Simulation summary

Task: estimate the HSE06 hybrid DFT result for rhombohedral Cd3Be2Se4Te (R3m, no. 160).
Answer: calculated minimum direct band gap 0.923 eV

Task: estimate the GLLB-SC result for beta-PbO.
Answer: calculated minimum direct band gap 4.309 eV
In experiments on PbO (P4/nmm), the smallest direct gap is 2.84 eV (300 K, optical absorption).

Q: What does HSEsol give for hexagonal WS2 (P-6m2, no. 187) (at 1.5 GPa)?
A: The calculated minimum direct band gap is 2.448 eV and the direction-averaged hole mass mh (harmonic mean) is 0.754 m₀.
When WS2 (phase not stated) at ambient pressure is measured, the smallest direct gap is 2.06 eV (77 K, A exciton transition energy, exciton binding not added). When WS2 (single layer, P63/mmc) is measured, the hole mass is 0.4 m_e (monolayer, film, 110 K, ARPES).

Q: What does HSE06@PBE give for Sn5Ge3O8 (P4mm)?
A: The calculated minimum direct band gap is 1.317 eV.